compound, symmetry, case, theory, computed smallest direct gap [eV], experiment
orthorhombic LiGe₃P₃, Pmc2₁, -, HSE06@PBE, 1.679, -
AuI, P42/ncm, +1.5% biaxial strain in the (001) plane, PBE0, 3.186, -
Zr7As4O8, P-1, -, PBE0@PBE, 1.872, -
rhombohedral Al₂GaInP₄, R3m, "+1.5% biaxial strain in (10-10), no Poisson relaxation", DFT-PBEsol, 1.069, -
cubic perovskite HfPbO₃, -, -, AM05, 2.436, "HfPbO3 (perovskite, Pbam): band gap = 3.4 eV (optical measurement)"
monoclinic KH₂PO₃S, Cm, (100)-plane biaxial strain: +3%, HSE06@PBE, 5.912, -
InSbSTe₂, -, "nanosheet, in the unit cell of BiSbSTe₂", DFT (LDA), 0.912, -
tetragonal ZrHfSi₂O₈, I-4m2, (110)-plane biaxial strain: -4.5%, HSE06@PBE, 7.146, -